Calculated properties

[TPSS] wurtzite InN (P63mc), +1.5% (0001) biaxial strain (remark: without LO-TO splitting): maximum zone-center phonon frequency (no LO-TO splitting) = 536 cm^-1; vs lab value: InN (F-43m): highest zone-centre phonon 457 cm⁻¹ (film, Raman scattering)
[DFT (PBEsol)] InGa3P4 (P3m1): reciprocal of the direction-averaged inverse hole effective mass = 0.313 mₑ
[DFT (PBE)] Ga3PAs2 (I-4m2): CBM effective mass = 0.04 mₑ
[DFT (PBEsol)] Na2TaBiO6 (P4/mmm), +2% axial strain in the [100] direction: cell volume per atom = 13.8 Å³ per atom
[DFT (PBEsol)] V4Ag5 (I4/mmm): cell volume per atom = 15.4 Å³ per atom
[HSE06@PBE] SnBr4 (P21/c), +0.75% shear strain between [010] and [001]: theoretical energy gap = 3.69 eV
[DFT (r2SCAN)] Cs2AuScI6 (P4/mmm): mass per unit volume = 4.971 g cm⁻³, average distance from each atom to its closest neighbor = 3.104 Å, lattice constant a = 5.771 Å, length of lattice vector c = 12.73 Å, ⟨d⟩ from the Sc site to its 6 NNs = 2.877 Å
[PET-OMAD-S (machine-learned potential)] CaGaAl2As (P3m1), ε = -3% along [0001], all other strain components zero: strain energy E_s = 4.729 meV atom⁻¹, stress along the uniaxial loading direction (positive for tension) = -2.421 GPa
[DFT (r2SCAN)] Nb2VSi6 (C222): cell volume per atom = 13.9 Å³ per atom
[DFT-LDA] MnFe2Al (R-3m), -2% (11-20) biaxial strain: lattice constant a = 3.878 Å, length of lattice vector c = 9.383 Å, mass per unit volume = 7.769 g cm⁻³, average distance from each atom to its closest neighbor = 2.343 Å, min. Fe–1NN distance = 2.341 Å, distance from iron to the furthest atom in its first coordination sphere = 2.410 Å
[DFT (r2SCAN)] MnGaS2I (P2/m): cell volume per atom = 24.9 Å³ per atom
[SevenNet-0 (machine-learned potential)] KLaSn2O6 (I-42m) (remark: without LO-TO splitting): maximum zone-center phonon frequency (no LO-TO splitting) = 706 cm^-1